Y$_2$Ni$_4$AlGe$_3$ (yttrium nickel aluminum germanide) [P-4m2, No. 115], -1.5% uniaxial strain parallel to [100] / DFT-r2SCAN / near-Fermi-level density of states (DOS, window half-width ≈ 0.2 eV) 0.590 states/eV per atom / energy relative to the unstrained structure 1.597 meV atom⁻¹ / σ (uniaxial, tension positive) -2.307 GPa
Pd$_2$Cs$_4$Te$_3$Se [C2/m, No. 12], Cm configuration, 0% heteroatomic pairs / DFT-PBEsol / hole effective mass (harmonic mean over directions) 1.693 m_0 / G$_H$ 5.18 GPa / E$_{VRH}$ 14.49 GPa / frequency of the highest optical mode at Γ in the computed cell 210.7 cm-1 / energy difference ΔE with respect to the Pm ordered configuration 2.322 meV atom⁻¹ / Voigt-Reuss-Hill Poisson ratio ν$_{VRH}$ 0.400
Tl$_2$SnBr$_6$ (thallium tin bromide) [Fm-3m, No. 225] / DFT-HSE06 / calculated energy gap 2.1 eV
ZnBi$_2$ intermetallic [P-3m1, No. 164], sheared by +1.8% between the [1-100] and [0001] axes / DFT-HSE06 / average Fermi velocity 8.260 10⁵ m/s
YCo$_3$ intermetallic [R-3m, No. 166] / DFT-PBEsol / magnetic moment per atom 0.8 μB per atom [experimental value: saturation moment per atom 0.3125 μB (polycrystal, 4.2 K, magnetisation isotherms to 10 T)]
Al$_4$P$_3$As [R3m, No. 160] / r2SCAN+D3(BJ) (remark: doubtful: it includes the strain energy of another functional's geometry) / ΔH$_f$ -0.7 eV atom⁻¹
Hf$_2$TaVGe$_2$ (hafnium tantalum vanadium germanide) [Immm, No. 71] / DFT-HSE06 / ΔH$_f$ -0.7 eV atom⁻¹
In4Ga4Se7Te [P3m1] / HSE06+D3(BJ) (remark: doubtful: it includes the strain energy of another functional's geometry) / ΔH$_f$ -0.6 eV atom⁻¹
Co3Mn2Pd2Ni [P-4m2] / PET-OMat-S (machine-learned potential) / average volume per atom 12 Å^3/atom
CrMn2Co [Fm-3m], +2.4% biaxial strain in the (110) plane, other dimensions held / DFT (LDA) (remark: doubtful) / near-Fermi-level density of states (DOS, window half-width ≈ 0.2 eV) 0.522 states/eV per atom / average Fermi velocity 2.838 10⁵ m/s / spin polarisation in the vicinity of the Fermi level 31.42 % / max. atomic spin moment m$_s$ 2.168 Bohr magnetons / MAE (positive for easy axis) -0.004 meV atom⁻¹ / K$_{MCA}$ (> 0 for an easy axis) -0.051 MJ/m³
SnPbLi$_2$S$_2$Se$_2$ [P-42$_1$m, No. 113] / r2SCAN+rVV10 (remark: doubtful: it includes the strain energy of another functional's geometry) / ΔH$_f$ -0.9 eV atom⁻¹
SrLi$_2$Se$_2$ (strontium lithium selenide) [C2/c, No. 15] / DFT-HSE06 / calculated minimum direct band gap 3.665 eV / hole effective mass (harmonic mean over directions) 0.561 m_0
AlSeCl [Pmmn, No. 59], under 1.5 GPa / HSE06+D3 / cell parameter a 3.447 angstrom / unit-cell edge length b 5.103 angstrom / unit cell dimension c 7.079 angstrom / crystal density 3.771 g/cm³ / mean nearest-neighbour distance 2.387 angstrom / shortest center-to-vertex distance in the Cl coordination polyhedron 2.345 angstrom [experimental value: AlSeCl (monoclinic, P21/m) at ambient pressure: density 2.43 g/cm³]
Mg$_2$SnTe$_4$ (magnesium tin telluride) [I-42m, No. 121] / DFT-r2SCAN / ΔH$_f$ -0.7 eV atom⁻¹
Ti$_2$TaMoC$_3$ (titanium tantalum molybdenum carbide) [P-1, No. 2], under biaxial strain of +0.5% in the (010) plane / DFT-r2SCAN / cell parameter a 5.355 angstrom / unit-cell edge length b 6.148 angstrom / unit cell dimension c 6.186 angstrom / crystal density 8.193 g/cm³ / mean nearest-neighbour distance 2.109 angstrom / shortest center-to-vertex distance in the C coordination polyhedron 2.092 angstrom
C$_7$H$_5$P [Pc, No. 7], +1% uniaxial strain parallel to [010] / HSE06+BSE / lowest dipole-allowed exciton energy 2.817 eV
Ni$_4$Ca$_4$Si$_3$Ge [R3, No. 146], under biaxial strain of +3% in the (0001) plane / DFT (LDA) / near-Fermi-level density of states (DOS, window half-width ≈ 0.4 eV) 0.414 states/eV per atom
C$_{10}$H$_{10}$Cl$_2$HgN$_6$O$_2$ [P-1, No. 2] / vdW-DF-cx (remark: doubtful) / hole effective mass (harmonic mean over directions) 1.737 m_0
MoSe$_2$ (molybdenum selenide) [C2/m, No. 12] / r2SCAN+rVV10 / mean bond length between the Se site and its 3 nearest neighbours 2.562 angstrom
MnFeCd [Pnma] / SevenNet-l3i5 (machine-learned potential) (remark: without LO-TO splitting) / ω$_{max}$(Γ) 240 cm-1
Ti$_8$Co$_7$Ir intermetallic [I4/mmm, No. 139] / MACE-MPA-0 (machine-learned potential) / average volume per atom 14 Å^3/atom
Fe2Co4Si3Ge [Pmm2], +2% uniaxial strain along [001], other dimensions held / DFT-PBEsol / magnetic moment per atom 0.4 μB per atom
Al$_4$Ga$_2$P$_5$As [P3m1, No. 156], under biaxial strain of -1.5% in the (0001) plane / DD-RSH-CAM / calculated minimum direct band gap 2.820 eV / median optical excitation energy 5.688 eV
AgCr$_4$MnSe$_8$ (silver chromium manganese selenide) [F-43m, No. 216], (001) in-plane biaxial strain of -2.4%, no out-of-plane cell relaxation / DFT-r2SCAN / near-Fermi-level density of states (DOS, window half-width ≈ 0.4 eV) 0.221 states/eV per atom / spin polarisation in the vicinity of the Fermi level 81.92 % / max. atomic spin moment m$_s$ 4.049 Bohr magnetons